First-principles data

Calculations on hexagonal AgCaAs [P-62m] with PBEsol yield a formation energy of -0.81 eV/atom. Calculations on orthorhombic CaSb2 [Cmcm] with r²SCAN+D4 yield a density of states within about 0.2 eV of the Fermi level of 0.298 states/eV per atom. With PBEsol, we obtain for neutral Sn on the Ir site (SnIr) (site 2 of 2) in monoclinic SnIr3O8 [P2/m] (24-atom supercell, elemental reference states) a formation energy of -1.62 eV. Calculations on the (0001) surface of hcp Zn (7.4 Å thin film) with PBE yield a work function of 4.22 eV. In the lab, the (0001) surface of Zn (P63/mmc) shows a work function of 4.4 eV (single crystal, (0001) face, photoemission). With PBEsol, we obtain for the (010) surface of monoclinic RhIr3 [C2/m] (8.1 Å thin film) a work function of 4.97 eV. With r²SCAN+D3(BJ), we obtain for the (11-20) surface of rhombohedral GeSiC2 [R3m] (9.5 Å film with H-terminated surfaces) an ionization energy of 4.96 eV. With HSE06, we obtain for the (100) surface of Ga2AlSb3 [Imm2] (4.3 Å film) an electron affinity of 3.51 eV. Calculations on the (11-20) surface of hexagonal ZnCdPF [P-6m2] (4.0 Å thin film) with LDA yield an ionization energy of 5.83 eV.